First-principles data

Compound & Symmetry & Case & Method & Remark & Result & experiment \\
\hline
PtMn & Pm-3m & on the lattice of NiMn & r²SCAN-L & - & calculated band-gap energy 0.00 eV & unstrained PtMn (P4/mmm): band gap 0 eV (metallic, no gap) \\
Gd2 Ge1 Ni2 Si1 & P-6m2 & - & hybrid DFT (HSE06) & - & near-Fermi-level density of states (DOS, window half-width ≈ 0.2 eV) 0.458 states/eV per atom; DOS spin polarization near EF -49.90 %; largest atomic spin magnetic moment 7.090 μB & - \\
ordered Sn1.5Ge0.5C & Imm2 & - & LAK & - & calculated band-gap energy 0.00 eV & - \\
A15 Mo3Sn & Pm-3n & - & MACE-MPA-0 (machine-learned potential) & - & volume 16.6 A^3/atom & - \\
ZnGa2SiN4 & Pmm2 & - & DFT (r2SCAN) & - & density 5.487 g/cc; average nearest-neighbour interatomic distance 1.821 Å; length of lattice vector a 3.104 Å; unit-cell edge length b 6.359 Å; lattice constant c 4.431 Å; mean bond length between the Si site and its 4 nearest neighbours 1.782 Å & - \\
Be1 Mg4 S3 Te2 & R3m & - & DFT (r2SCAN) & - & volume 25.0 A^3/atom & - \\
Ge4 Ru3 W1 & R3 & - & hybrid DFT (HSE06) & - & wavenumber of the lowest-lying optical phonon at the Brillouin zone centre (negative if imaginary) 98.93 1/cm & - \\
Ba10 Ca1 La1 & I4/mmm & (100) biaxial strain, ε∥ = +2%, ε⊥ = 0 & DFT-PBEsol & - & near-Fermi-level density of states (DOS, window half-width ≈ 0.4 eV) 1.560 states/eV per atom; ΔE vs. the undeformed cell 3.550 meV/atom; mean biaxial stress (tension positive) 0.498 GPa & - \\
Cu2 La1 Sn3 & P6/mmm & - & hybrid DFT (HSE06) & without LO-TO splitting & highest Γ-point phonon frequency 187 1/cm & - \\
Mg1 Nb1 Pt2 & P4/mmm & - & DFT (r2SCAN) & doubtful & near-Fermi-level density of states (DOS, window half-width ≈ 0.2 eV) 0.389 states/eV per atom; Fermi velocity averaged over the Fermi surface 6.056 10⁵ m/s & - \\
BaPtGa & P-6m2 & - & DFT (LDA) & - & volume 24.9 A^3/atom & - \\
Sr2AuCu & Fm-3m & - & hybrid DFT (HSE06) & without LO-TO splitting & highest Γ-point phonon frequency 129 1/cm & - \\
Cs3Rb2AuSb2 & R-3m & - & r²SCAN+D3(BJ)-ATM & without LO-TO splitting & highest Γ-point phonon frequency 165 1/cm & - \\
Al1 As3 Ga1 In2 Sb1 & Cm & - & DFT (LDA) & - & wavenumber of the lowest-lying optical phonon at the Brillouin zone centre (negative if imaginary) 57.02 1/cm & - \\
Sc2AgGa & Fm-3m & - & DFT (r2SCAN) & without LO-TO splitting & highest Γ-point phonon frequency 215 1/cm & - \\
AlNbO4 & Cmmm & +1.5% uniaxial strain along [100] & HSE06+BSE & - & ground-state direct-exciton binding energy 0.555 eV & - \\
Hg1 Mg4 S1 Te4 & R3m & - & DFT (r2SCAN) & - & conduction-band effective mass 0.14 m0 & - \\
Ti2Os3P2 & R3m & - & DFT-PBEsol & - & wavenumber of the lowest-lying optical phonon at the Brillouin zone centre (negative if imaginary) 101.9 1/cm & - \\
In2Al2NP3 & Pmm2 & - & hybrid DFT (HSE06) & without LO-TO splitting & highest Γ-point phonon frequency 649 1/cm & - \\
ordered ZrSe1.75S0.25 & Cm & - & DFT (r2SCAN) & doubtful: it includes the strain energy of another functional's geometry & formation enthalpy -1.60 eV/atom & - \\
Ag1 B1 Ti1 & Cmcm & biaxially strained by +1.2% in the (100) plane & MACE-MPA-0 (machine-learned potential) & without LO-TO splitting & highest Γ-point phonon frequency 786 1/cm & - \\
ordered In0.75Ga0.25S & R3m & - & HSE06+D3(BJ) & without LO-TO splitting & highest Γ-point phonon frequency 326 1/cm & - \\
TiNbSnC & P-6m2 & - & DFT-PBEsol & - & calculated band-gap energy 0.00 eV & - \\
Au1 Ca1 Mn1 Si2 & I-4m2 & - & MACE-MPA-0 (machine-learned potential) & - & VRH shear modulus G 46.03 GPa; E_Hill 115.7 GPa; elastic constant C11 136.2 GPa; elastic constant C12 37.67 GPa; elastic constant C13 56.35 GPa; elastic constant C33 143.9 GPa & - \\
ordered Ga0.5Al0.5As & P3m1 & biaxially strained by +0.5% in the (0001) plane & SCAN & - & volume 23.0 A^3/atom & - \\
pyrite-type PdSe2 & - & pressurized to 4 GPa & SG4 & - & wavenumber of the lowest-lying optical phonon at the Brillouin zone centre (negative if imaginary) 52.20 1/cm & - \\
Al2 Cu1 I1 Se3 & Cm & - & DFT-PBEsol & - & volume 24.7 A^3/atom & - \\
Au1 In1 Sn1 & P4_2/mmc & - & optB86b-vdW & - & volume 24.7 A^3/atom & - \\
Pt2 Rh1 Sc1 & P4/mmm & -1% strain applied along the [100] axis & DFT-PBEsol & - & calculated band-gap energy 0.00 eV & - \\
Zn1 Zr5 & P-62m & - & rVV10 & - & near-Fermi-level density of states (DOS, window half-width ≈ 0.2 eV) 0.968 states/eV per atom & - \\
Si2 Ti2 V1 & P4/mbm & +0.5% strain applied along the [110] axis & BEEF-vdW & - & volume 14.6 A^3/atom & - \\
LaRuCoB2 & I-4m2 & - & DFT (LDA) & - & formation enthalpy -0.47 eV/atom & - \\